Calculated properties

When MoCu [Pmmn, no. 59] (at the lattice parameters of TaCu) is calculated with WC, the average DOS within approximately ±0.2 eV of the Fermi level is 0.830 states/eV per atom and the average Fermi velocity is 3.297 10⁵ m/s.
We ran MS-PBEl on Nb3Rh [Pm-3n] and found that its cell volume per atom is 16.9 Å³ per atom. As measured, it has a volume of 16.73 Å³/atom (diffraction).
We ran HSE06 on Cs4OBrI [I4mm, no. 107] and found that its density is 3.861 g/cm³, its ⟨dNN⟩ is 3.144 Å, its cell length a is 5.889 Å, its c lattice constant is 18.71 Å and its mean first-shell distance ⟨R⟩ for the Cs site is 2.891 Å.
When CsRbV2N4 [F-43m, no. 216] ([110] axis strained uniaxially by +2%) is calculated with PET-OMAD-S (machine-learned potential) (remark: without LO-TO splitting), the ω_max(Γ) is 1047 1/cm.
We ran r2SCAN on Sc4As3S [Cmmm, no. 65] (biaxial ε∥ = -1%, (001) plane) and found that its cell length a is 7.583 Å, its b is 10.71 Å, its c lattice constant is 3.850 Å, its density is 4.637 g/cm³, its ⟨dNN⟩ is 2.676 Å and its shortest Sc nearest-neighbour distance is 2.670 Å.
We ran PBEsol+SOC on CaTaN2 [R-3m, no. 166] (remark: doubtful: it includes the strain energy of another functional's geometry) and found that its heat of formation is -1.39 eV/atom. Experimentally, it has a formation enthalpy of -643.7 kJ/mol, or -1.668 eV/atom (powder, high-temperature oxide melt drop solution calorimetry).
When NiPt4 [C2/m, no. 12] is calculated with r2SCAN, the calculated energy band gap is 0.00 eV.
We ran SevenNet-0 (machine-learned potential) on ScAu5 [F-43m, no. 216] and found that its lowest optical phonon frequency at Γ (imaginary shown as negative) is -49.87 1/cm.
When VAsP [C2/m, no. 12] is calculated with LDA, the heat of formation is -0.57 eV/atom.
When Ga7P2N4Sb [R3m, no. 160] is calculated with HSE06, the calculated energy band gap is 0.00 eV.
When GeSi2 [P-3m1, no. 164] (external pressure of 1 GPa) is calculated with r2SCAN, the cell length a is 3.881 Å, the c lattice constant is 9.500 Å, the density is 3.451 g/cm³, the ⟨dNN⟩ is 2.361 Å, the shortest Ge nearest-neighbour distance is 2.382 Å and the longest Ge–neighbour distance in the first coordination sphere is 2.397 Å.
When MgSn5Te6 [C2/m] is calculated with M06-SX, the calculated minimum vertical band gap is 0.626 eV.
When sulphur [Cmme, no. 67] (external pressure of 1 GPa) is calculated with AK13, the calculated minimum vertical band gap is 1.615 eV.
When Mg2CdO3 [P-3m1, no. 164] (biaxial ε∥ = +0.8%, (10-10) plane) is calculated with PBEsol (remark: doubtful), the c-axis lattice thermal conductivity at 300 K is 6.295 W m-1 K-1.
We ran PBEsol on La2IrNi2 [Immm, no. 71] (remark: without LO-TO splitting) and found that its ω_max(Γ) is 237 1/cm.
When PtCuAl6 [P4/mmm, no. 123] is calculated with HSE06, the calculated energy band gap is 0.00 eV.
We ran PBEsol on AgLi4NBr2 [R-3m, no. 166] and found that its bulk modulus is 42 GPa.
We ran r2SCAN on Hf4ZnP [I422, no. 97] (remark: doubtful) and found that its ρab (phonon-limited, 300 K) is 74.83 micro-ohm cm, its phonon-limited resistivity along the c axis at 300 K is 45.08 micro-ohm cm, its electron-phonon interaction constant lambda is 0.545 and its mean free path of electrons at 300 K is 2.904 nm.
When RhGeO4 [Cmmm] is calculated with PBEsol, the bulk modulus is 246 GPa.
We ran OFR2 on PdAu3 [Pmm2, no. 25] (remark: doubtful) and found that its average DOS within approximately ±0.2 eV of the Fermi level is 0.371 states/eV per atom and its average Fermi velocity is 8.018 10⁵ m/s.
We ran DD-r2SCANH on SnZn3Se2Te2 [Amm2, no. 38] and found that its calculated energy band gap is 1.26 eV.
When Sr2Au2AsP [Amm2, no. 38] is calculated with HSE06 (remark: doubtful: it includes the strain energy of another functional's geometry), the ΔE_mix vs. Cmc21 SrAuP and Cmc21 SrAuAs is 1.593 meV atom⁻¹.
When HfGe2N4 [I-42d] is calculated with r2SCAN, the heat of formation is -0.59 eV/atom.
We ran LDA on CaHfF6 [Fm-3m, no. 225] and found that its calculated energy band gap is 7.23 eV.